Computed values

When GaSb is calculated with DFT (r2SCAN) (remark: without LO-TO splitting), the highest-frequency Γ mode without LO–TO splitting is 223 cm⁻¹. In experiments on it, the highest zone-centre phonon is 225.6 cm⁻¹ (zinc blende, Raman scattering).

When perovskite BaZrS3 (space group Pnma) is calculated with DFT (r2SCAN) (remark: without LO-TO splitting), the highest-frequency Γ mode without LO–TO splitting is 422 cm⁻¹.

We ran DFT (r2SCAN) on pyrargyrite (Ag3SbS3) (space group R3c) (remark: without LO-TO splitting) and found that its highest-frequency Γ mode without LO–TO splitting is 335 cm⁻¹. In experiments on Ag3SbS3 (R3c), the highest zone-centre phonon is 322 cm⁻¹ (powder, 77 K, infrared absorption).

When Rb4CaSb2 (space group R-3m) is calculated with r2SCAN+rVV10 (remark: without LO-TO splitting), the highest-frequency Γ mode without LO–TO splitting is 256 cm⁻¹.

We ran DFT (r2SCAN) on Li2CaTiO4 (space group I-42m) (remark: without LO-TO splitting) and found that its highest-frequency Γ mode without LO–TO splitting is 719 cm⁻¹.

We ran DFT (r2SCAN) on WOBr3 (space group Immm) (remark: without LO-TO splitting) and found that its highest-frequency Γ mode without LO–TO splitting is 449 cm⁻¹.

When In(SH)S (space group Pmn21) is calculated with DFT (r2SCAN) (remark: without LO-TO splitting), the highest-frequency Γ mode without LO–TO splitting is 2208 cm⁻¹.

When alpha-GeSe (space group Pnma) is calculated with r2SCAN+rVV10 (remark: without LO-TO splitting), the highest-frequency Γ mode without LO–TO splitting is 232 cm⁻¹. Measurements on GeSe (gamma, hexagonal layered, P63mc) find a highest zone-centre phonon of 269 cm⁻¹ (Raman spectroscopy).

When RbAgBi2O4 (space group P-3m1) is calculated with DFT (r2SCAN) (remark: without LO-TO splitting), the highest-frequency Γ mode without LO–TO splitting is 564 cm⁻¹.

We ran r2SCAN+rVV10 on Ba2HfTe2Se2 (space group Pnma) (remark: without LO-TO splitting) and found that its highest-frequency Γ mode without LO–TO splitting is 272 cm⁻¹.

When LiICl4 (space group P4/n) is calculated with r2SCAN+D4 (remark: without LO-TO splitting), the highest-frequency Γ mode without LO–TO splitting is 366 cm⁻¹.

When NdTaO4 (space group Cmc21) is calculated with DFT (r2SCAN) (remark: without LO-TO splitting), the highest-frequency Γ mode without LO–TO splitting is 830 cm⁻¹.